HfZr3O8 [Pmm2], neutral antisite hafnium on the zirconium sublattice (Hf(Zr)) (site 2 of 2), 24-atom cell, chemical potentials of the pure elements by PET-OMat-S (machine-learned potential) → ΔE_f -0.26 eV
beta-Mn2V2O7 by r²SCAN → maximum local spin moment 3.975 μ_B; vs measured: Mn2V2O7 (alpha, triclinic, P-1): ordered moment 5.19 μB (single crystal, for Mn, 4 K, single-crystal neutron diffraction refinement)
Bi3SbTe6 [Pm], sheet, 2 layers by r2SCAN+D3(BJ) → energy of cleavage 0.32 J m-2
CoNi3Ge2Si2 [Pm], gallium atom occupying a germanium lattice site (Ga(Ge)) (6-fold site), with 12.5% gallium by GGA-PBEsol → unit-cell parameter a 5.287 Å, b 3.237 Å, cell parameter along the c axis 5.769 Å, average distance from the dopant site to its 6 nearest neighbors 2.398 Å, volumetric strain based on volume per atom -0.079 %
Mg2Sn3O8 [P63mc], neutral Mg vacancy (4-fold site), 26-atom cell by r²SCAN → total spin magnetic moment of the cell 2 μ_B, maximum local spin moment 0.557 μ_B
Pb2SeS [P4/mmm] by TPSS (remark: doubtful: the cell and its end members may not have kept one structure) → mixing energy relative to PbS and PbSe in the Fm-3m structure 13.59 meV atom⁻¹
Mg2SO [P4/mmm], (110) surface plane, t_film = 19.4 Å by GGA-PBE → average distance from each atom to its closest neighbor 2.239 Å, film thickness t from the outermost nuclear positions 18.22 Å, smallest interatomic separation 2.023 Å
SeS5 [P1] by PBE0@PBE → computed energy gap 3.08 eV
rock salt ScS by r²SCAN → D(E) averaged from about 0.2 eV below to about 0.2 eV above E_F 0.491 states/eV per atom, average Fermi velocity 7.785 10⁵ m/s
Y2GaN3 [R3] by PET-OMat-S+D3(BJ) (machine-learned potential) → Hill-averaged shear modulus G_H 38.82 GPa, Young's modulus E in the Hill approximation 105.5 GPa, elastic stiffness c11 178.0 GPa, elastic stiffness c12 126.8 GPa, elastic stiffness c13 97.58 GPa, elastic stiffness c33 144.4 GPa
beta-Si3N4, (0001) surface plane, t_film = 5.8 Å by HSE06@PBE → CBM depth below vacuum 3.30 eV; vs measured: Si3N4 (amorphous): electron affinity 2 eV
Ga3Al3N5P [P3m1], neutral nitrogen monovacancy (V(N)) (site 5 of 5), 36-atom cell, chemical potentials of the pure elements by r²SCAN → ΔE_f 3.90 eV
Li3Ag3Sn2 [Pmmm] by GGA-PBE → D(E) averaged from about 0.4 eV below to about 0.4 eV above E_F 0.318 states/eV per atom
B2 AlCo [Pm-3m] by PET-OMat-S (machine-learned potential) (remark: doubtful: the cell and its end members may not have kept one structure) → alloy formation energy referenced to the Fm-3m phases of aluminum and cobalt -616.2 meV atom⁻¹
α-GeSe [Pnma], two-dimensional structure, 3-layer slab by HSE → CBM depth below vacuum 3.42 eV; vs measured: GeSe (Pnma): electron affinity 4.27 eV (ionisation energy less the band gap)
monoclinic YNbO4, neutral yttrium monovacancy (V(Y)), supercell of 24 atoms by LAK → total spin magnetic moment of the cell 3 μ_B, maximum local spin moment 0.494 μ_B
AuCu [P-6m2], (11-20) surface, 7.1 Å film by MACE-MPA-0 (machine-learned potential) → E_surf 0.88 J m-2
In [P63/mmc], (10-10) surface plane, t_film = 11.4 Å by optB88-vdW → D(E) averaged from about 0.2 eV below to about 0.2 eV above E_F 0.515 states/eV per atom
Mn6AlGaC2 [Fm-3m] by GGA-PBE → density ρ 6.753 g/cm^3, average distance from each atom to its closest neighbor 2.064 Å, unit-cell parameter a 7.623 Å, average nearest-neighbor distance around Al (CN = 12) 2.695 Å, average nearest-neighbor distance around Ga (CN = 12) 2.695 Å
Ta4MoS10 [Cm], sheet, 1 layer by r²SCAN → D(E) averaged from about 0.2 eV below to about 0.2 eV above E_F 0.461 states/eV per atom
TiMoS4 [P-6m2] by PBE+D3(BJ) → D(E) averaged from about 0.4 eV below to about 0.4 eV above E_F 0.219 states/eV per atom
HfTiO4 [Pc], (010) surface, 10.5 Å film by optB88-vdW → CBM depth below vacuum 5.06 eV
FeCoPt [Imm2], (100) surface, 3.9 Å film by RPBE → magnetization M 1.78 μ_B/atom
CSi3 [P3m1], (11-20) surface plane, t_film = 8.4 Å by GGA-PBEsol → E_surf 0.73 J m-2
In3AlP2Sb2 [R3m], neutral aluminum monovacancy (V(Al)), supercell of 32 atoms by GGA-PBEsol (remark: doubtful) → total spin magnetic moment of the cell 0.384 μ_B, maximum local spin moment 0.037 μ_B
ReTe2 [Pa-3], (001) surface plane, t_film = 6.5 Å by GGA-PBEsol → computed energy gap 0.00 eV
PaIr3 [P4/mmm], neutral iridium monovacancy (V(Ir)) (site 1 of 2), Ir-rich chemical potentials, 32 atoms per supercell, biaxial ε_∥ = +2.4% in (001) by GGA-PBEsol → ΔE_f 2.24 eV
Au [Fm-3m], neutral C interstitial, 27-atom cell by GGA-PBEsol → largest displacement magnitude among host-lattice atoms 0.097 Å
CoNiSi4 [P4/nmm] by GGA-PBEsol (remark: doubtful) → D(E) averaged from about 0.4 eV below to about 0.4 eV above E_F 0.198 states/eV per atom
LaNbO4 [I41/a], (001) surface, 5.7 Å film by PBE0@PBE → computed lowest direct band-gap energy E_dir 6.959 eV; vs measured: LaNbO4 (C2/c): optical gap 4.35 eV (from a fit that allows for excitons, at an unstated temperature, by diffuse reflectance, on a powder)
Pb5S3SeTe [R3m], (11-20) surface plane, t_film = 8.6 Å by HSEsol → CBM depth below vacuum 3.34 eV
Nb2W2S3Se5 [P3m1] by PBE+D3(BJ) → formation energy from the elements -0.82 eV/atom